DFT results

zinc-blende CdSe (space group F-43m), +2.4% biaxial strain in the (110) plane / HSE06 / average volume per atom: 29.8 Å^3/atom [observed: unstrained CdSe (P63mc): volume = 28.05 Å³/atom (diffraction)]
ZrV2CrC4 (space group R3m), lattice fixed to that of ZrNb2CrC4 / r2SCAN (remark: doubtful) / average nearest-neighbor distance ⟨d_NN⟩: 2.205 Å / mean bond length between the V site and its 6 nearest neighbours: 2.195 Å
alpha-BeCl2 (space group Ibam) / r2SCAN / hole conductivity effective mass (directional harmonic mean): 2.871 m_0
C2HgN2Se2 (space group Cmce) / r²SCAN+D3(BJ) / average volume per atom: 21.7 Å^3/atom